DFT results

When NbB2 (R-3m) is calculated with r²SCAN, the E<sub>form</sub> is -0.7 eV per atom. Experimentally, NbB2 (P6/mmm) has a formation enthalpy of -255.9 kJ/mol (298 K, fluorine bomb calorimetry).
We ran r²SCAN on Rh<sub>3</sub>CuAl<sub>4</sub> (P4/mmm, no. 123) and found that its compression modulus is 191 GPa.
We ran PET-OMat-S (machine-learned potential) on Os2Au5Si (Pbam) and found that its volume is 16 Å3/atom.
When K<sub>2</sub>Au<sub>2</sub>ZrTe<sub>4</sub> (C222, no. 21) (C222 ordering, 100% unlike pairs) is calculated with r²SCAN, the volume is 33 Å3/atom.
We ran BEEF-vdW on CaRuCoO6 (P-31m) (remark: doubtful: it includes the strain energy of another functional's geometry) and found that its E<sub>form</sub> is -1.4 eV per atom.
When LaNiRuGe<sub>2</sub> (I-4m2, no. 119) is calculated with r²SCAN, the lowest Γ-point phonon frequency excluding acoustic modes (imaginary reported as negative) is 119.7 cm-1.
We ran LDA on elpasolite Cs<sub>2</sub>KVF<sub>6</sub> and found that its calculated E<sub>g</sub> is 0.0 eV.
When Sn<sub>3</sub>Br<sub>4</sub>I<sub>2</sub> (P-3m1, no. 164) is calculated with LDA, the calculated E<sub>g</sub>^dir is 1.788 eV.
When CuCdGaS<sub>3</sub> (Cc, no. 9) (P1 ordering, 71% unlike pairs) is calculated with GGA-PBEsol, the calculated E<sub>g</sub> is 0.3 eV.
We ran r²SCAN-L on NbRuCo<sub>2</sub> (Amm2, no. 38) and found that its electronic DOS in a window of about ±0.2 eV centered on the Fermi energy is 1.055 states/eV per atom.
We ran GGA-PBEsol on Mg2PbSnSe4 (P2/m) (remark: without LO-TO splitting) and found that its top zone-centre optical mode is 224 cm-1.
We ran PET-OMat-S (machine-learned potential) on HfTi<sub>2</sub>Ta<sub>2</sub>N<sub>5</sub> (R-3m, no. 166) and found that its E<sub>form</sub> is -1.4 eV per atom.
We ran GGA-PBEsol on SrCaN<sub>4</sub> (C2, no. 5) and found that its volume is 14 Å3/atom.
When In<sub>5</sub>BiSe<sub>9</sub> (Cm, no. 8) is calculated with HSE06+D3(BJ), the calculated E<sub>g</sub> is 1.4 eV.
We ran GGA-PBEsol on Au6CdAs (Pmm2) and found that its E<sub>form</sub> is 0.0 eV per atom.
When BaAl<sub>2</sub>ZrO<sub>6</sub> (R-3, no. 148) is calculated with SevenNet-l3i5+D3(BJ) (machine-learned potential), the Hill-averaged shear modulus G<sub>H</sub> is 48.60 GPa, the polycrystalline Young's modulus (Hill) is 126.4 GPa, the elastic modulus C<sub>11</sub> is 239.6 GPa, the elastic modulus C<sub>12</sub> is 86.51 GPa, the elastic modulus C<sub>13</sub> is 40.06 GPa and the elastic modulus C<sub>33</sub> is 165.3 GPa.
When W6Cu7 (R-3m) is calculated with PET-OMat-S (machine-learned potential), the compression modulus is 229 GPa.
When Ba3Al2Ge2 (Immm) is calculated with HSE (remark: without LO-TO splitting), the top zone-centre optical mode is 373 cm-1.
When AgS<sub>2</sub>TaO<sub>7</sub> (Cmcm, no. 63) ((100) in-plane biaxial strain of +1.6%) is calculated with rev-vdW-DF2, the reciprocal of the direction-averaged inverse hole effective mass is 4.312 m_e, the strain energy is 2.396 meV per atom and the average in-plane stress (σ<sub>xx</sub> + σ<sub>yy</sub>)/2 (tensile > 0) is 1.973 GPa.
We ran LDA on Fe<sub>2</sub>PtNi<sub>5</sub> (Cmmm, no. 65) and found that its net magnetic moment μ is 1.1 Bohr magnetons per atom.
When InB<sub>6</sub>As<sub>3</sub>Sb<sub>4</sub> (R3m, no. 160) is calculated with r²SCAN, the density ρ is 5.702 g cm⁻³, the average nearest-neighbor distance ⟨d<sub>NN</sub>⟩ is 2.201 Å, the a-axis length is 3.517 Å, the lattice constant c is 72.72 Å and the average distance from the B site to its 4 nearest neighbors is 2.178 Å.
When Hf<sub>4</sub>MnPd<sub>3</sub> (P4/mmm, no. 123) (constrained to the Ti<sub>4</sub>MnPd<sub>3</sub> lattice) is calculated with GGA-PBEsol, the calculated E<sub>g</sub> is 0.0 eV.
When Cs<sub>2</sub>NbVS<sub>4</sub> (P-6m2, no. 187) is calculated with SevenNet-0 (machine-learned potential) (remark: without LO-TO splitting), the top zone-centre optical mode is 378 cm-1.
When La<sub>2</sub>STeH<sub>2</sub> (P-3m1, no. 164) is calculated with GGA-PBEsol, the E<sub>form</sub> is -1.5 eV per atom.
We ran PBEsol+SOC on UAgP2 (I4/mmm) (remark: doubtful) and found that its calculated E<sub>g</sub> is 0.0 eV.
We ran MACE-MPA-0+D3(BJ) (machine-learned potential) on C3H5N3O8 (Cmc21) (at 4 GPa) and found that its volume is 9 Å3/atom. Measurements on C3H5N3O8 (Cmc21) at ambient pressure find a volume of 10.48 Å³/atom (293 K, diffraction).
We ran SOGGA on BeCdSe<sub>2</sub> (I-42d, no. 122) and found that its elastic modulus C<sub>13</sub> is 52.90 GPa, its elastic modulus C<sub>33</sub> is 79.86 GPa, its elastic modulus C<sub>44</sub> is 37.69 GPa, its Poisson's ratio from the Hill-averaged bulk and shear moduli is 0.310, its longitudinal sound velocity v<sub>l</sub> (polycrystalline) is 4.388 km s⁻¹ and its aggregate shear-wave velocity V<sub>S</sub> is 2.303 km s⁻¹.
When KNbO3 (P4mm) is calculated with HSE, the calculated E<sub>g</sub>^dir is 3.901 eV.
We ran HSE on TiV5Cr2 (I4/mmm) and found that its electronic DOS in a window of about ±0.2 eV centered on the Fermi energy is 1.072 states/eV per atom.
When SnMoO<sub>4</sub> (I4<sub>1</sub>md, no. 109) is calculated with PBEsol+DMFT, the maximum dynamically screened moment of a d shell in the paramagnetic state is 1.752 μB and the max. instantaneous d moment is 2.160 μB.
We ran MACE-MPA-0 (machine-learned potential) on Mg<sub>2</sub>La<sub>2</sub>Sb<sub>2</sub>P (I4/mmm, no. 139) and found that its compression modulus is 53 GPa.
We ran LDA on bcc chromium metal and found that its electronic DOS in a window of about ±0.2 eV centered on the Fermi energy is 0.695 states/eV per atom and its average electron speed at the Fermi level is 5.470 10⁵ m/s.